Formula & Symmetry & Case & Theory & Remark & Result & observed \\
\hline
L12 CrPd$_{3}$ & #221 & uniaxial strain ∥ [001]: -0.5% & LDA & - & net magnetic moment 0.00 μB per atom & - \\
4H-SiC & - & uniaxial strain ∥ [11$\bar{2}$0]: +0.8% & GGA-PBEsol & - & volume 10.4 Å³ per atom & unstrained SiC (R3m): volume 10.33 Å³/atom (diffraction) \\
Sn$_{3}$ZnO$_{4}$ & #38 & under biaxial strain of -2% in the (001) plane & r2SCAN+D3(BJ) & - & lowest optical phonon at the zone centre (negative if imaginary) 78.68 cm⁻¹ & - \\
Mg$_{2}$Zr$_{2}$Li & #139 & - & HSE12 & doubtful: it relaxed to a cell whose proportions differ from the given one's by over 8% & calculated band gap 0.00 eV & - \\
CdHg4SSeTe3 & Cm, #8 & - & r2SCAN+D3(BJ)-ATM & - & volume 31.6 Å³ per atom & - \\
Mg2TeSe & Pmc21 & - & r²SCAN & - & highest zone-centre vibration of the computed cell 298.2 cm⁻¹; energy of mixing from MgTe and MgSe in the P63mc structure 13.47 meV/atom & - \\
GaVO$_{4}$ & #63 & - & vdW-DF-C09 & - & volume 11.5 Å³ per atom & - \\
MgIn$_{2}$SeS$_{2}$Te & #1 & constrained to the MgGa$_{2}$SeS$_{2}$Te lattice & r²SCAN & - & lowest optical phonon at the zone centre (negative if imaginary) 62.90 cm⁻¹; mean electronic relative permittivity 6.383; long-wavelength refractive index (mean over directions) 2.526 & - \\
Sc$_{4}$S$_{4}$TeSe & #44 & - & GGA-PBEsol & - & volume 29.2 Å³ per atom & - \\
Al$_{3}$As$_{2}$Sb & #119 & - & GGA-PBEsol & without LO-TO splitting & highest zone-center phonon frequency 366 cm⁻¹ & - \\
Sr3NbSn2O9 & P-3m1 & - & AM05 & - & volume 14.1 Å³ per atom & - \\
ScCdPt4 & F-43m & - & GGA-PBEsol & - & volume 17.1 Å³ per atom & - \\